1. LaSnAlTiO6 (F-43m): TPSS (remark: doubtful) hole effective mass (harmonic mean over directions) 0.851 m0
2. magnetite (iron(II,III) oxide): PBE+U computed energy gap 0.00 eV
3. rutile-type ruthenium dioxide, external pressure of 3 GPa: PBEsol lattice parameter a 4.447 angstrom, cell length c 3.089 angstrom, ρ 7.236 g/cm^3, average nearest-neighbor distance ⟨d_NN⟩ 1.925 angstrom, smallest first-neighbour distance of ruthenium 1.925 angstrom, longest center-to-vertex distance in the Ru coordination polyhedron 1.968 angstrom [experimental value: RuO2 (tetragonal, P42/mnm) at ambient pressure: a = 4.51, c = 3.11 Å, density 7.05 g/cm³ (298 K)]
4. Fe1 Ni3 Pd2 (P4mm): vdW-DF magnetic moment per atom 0.88 μB per atom
5. cuprite (cuprous oxide): HSE06 computed E_g (direct) 2.134 eV [experimental value: band gap 2.17 eV (cuprite)]
6. zinc metastannate (C2/m), uniaxial strain ∥ [001]: +3%: HSE06@PBE computed energy gap 2.41 eV [experimental value: ZnSnO3 (phase not stated): band gap 3.5 eV (1e+20 carriers per cm³)]
7. stannite Cu2CdSiTe4 (I-42m), at 8 GPa: PBEsol lowest zone-center optical phonon frequency (negative if imaginary) 15.17 cm^-1
8. Mn1 Ni2 Pb2 Y1 (Amm2): PBE magnetic moment per atom 0.22 μB per atom
9. tungsten ditelluride, sheet: PBE electron affinity χ 3.62 eV
10. beta-NaFeO2-type zinc germanium nitride, under biaxial strain of +1% in the (001) plane: PBE+D3 cell volume per atom 11.9 Å³/atom [experimental value: unstrained ZnGeN2 (Pna21): volume 11.40 Å³/atom (diffraction)]
11. Al6 N5 P1 (P3m1): r2SCAN density of states N(E) averaged over approximately E_F ± 0.4 eV 0.059 states/eV per atom
12. Mo3 Se4 Te4 W1 (P3m1): PET-OMat-S (machine-learned potential) (remark: doubtful: it includes the strain energy of another functional's geometry) ΔH_f -0.38 eV per atom
13. Sr2CuTl2O6 (Cmce): MACE-MPA-0 (machine-learned potential) bulk modulus 71 GPa
14. tetragonal K2SnBr6 (P4/mnc), -1% uniaxial strain along [100]: HSE06@PBE computed E_g (direct) 2.583 eV
15. Ba2SnPbO6 (P4/mmm), -1% biaxial strain in the (100) plane: PET-MAD-S 1.6 (machine-learned potential) cell volume per atom 14.8 Å³/atom
16. Al1 C1 Ga1 O1 (P63mc): PBE ΔH_f -0.73 eV per atom
17. α-magnesium antimonide, constrained to the Mg3Bi2 lattice: r2SCAN computed energy gap 0.53 eV [experimental value: unstrained Mg3Sb2 (hexagonal, P-3m1): band gap 0.82 eV]
18. Hf1 Se5 W1 (Pmn21), external pressure of 2.5 GPa: PBE cell volume per atom 29.3 Å³/atom
19. Si2GeSn (P3m1), +2% biaxial strain in the (0001) plane: PBE cell volume per atom 25.8 Å³/atom
20. Co6 Mo1 Ta1 (P-6m2): PBEsol ΔH_f -0.19 eV per atom
21. wolframite-type iron tungstate: BLYP density of states N(E) averaged over approximately E_F ± 0.4 eV 0.476 states/eV per atom, spin polarization near the Fermi level -99.87 %, highest spin moment of any atom 3.557 Bohr magnetons [experimental value: ordered moment 4.75 μB (for Fe, 30 K, neutron powder diffraction)]
22. Au1 K1 Li2 O2 (I4mm): SevenNet-0 (machine-learned potential) (remark: without LO-TO splitting) maximum zone-center phonon frequency (no LO-TO splitting) 617 cm^-1
23. Ga4PAs3 (Pc), +1% biaxial strain in the (010) plane: PW91 cell volume per atom 23.5 Å³/atom
24. C4 Mo1 W3 (Imm2), +1.5% strain along the [100] axis, no transverse cell relaxation: MACE-MPA-0 (machine-learned potential) energy difference ΔE with respect to the unstrained lattice 5.252 meV/atom, σ_uniaxial (tensile > 0) 10.73 GPa
25. C40 chromium disilicide, uniaxial strain ∥ [0001]: +2%: PBEsol (remark: without LO-TO splitting) maximum zone-center phonon frequency (no LO-TO splitting) 470 cm^-1 [experimental value: unstrained CrSi2 (P6422): highest zone-centre phonon 456 cm⁻¹ (single crystal, 295 K, circularly polarised Raman)]
26. Ag1 Al1 (Cmmm), external pressure of 10 GPa: PBEsol cell volume per atom 15.2 Å³/atom [experimental value: Ag1 Al1 (R-3m) at ambient pressure: volume 17.18 Å³/atom (diffraction)]
27. O6 Pb2 Sn1 Zr1 (Fm-3m): r²SCAN+rVV10 cell volume per atom 13.8 Å³/atom
28. Ag1 Al3 (Pm-3m): PET-MAD-S 1.6 (machine-learned potential) Voigt–Reuss–Hill shear modulus 35.86 GPa, Young's modulus E in the Hill approximation 95.59 GPa, elastic constant C11 150.7 GPa, elastic constant C12 67.50 GPa, elastic constant C44 32.48 GPa, ν_H 0.333
29. wurtzite cadmium selenide: PW91 bulk modulus 46 GPa [experimental value: bulk modulus 53 GPa]
30. Cd4 Hg1 S5 (P3m1), uniaxial strain ∥ [0001]: -1.6%: Stillinger-Weber (force field) cell volume per atom 24.7 Å³/atom
31. Ba2 Cl5 Hf2 Si1 (Immm): PET-OMAD-S (machine-learned potential) lowest zone-center optical phonon frequency (negative if imaginary) -57.72 cm^-1
32. Cd2 S1 Se2 Te1 Zn2 (P3m1): Stillinger-Weber (force field) bulk modulus 67 GPa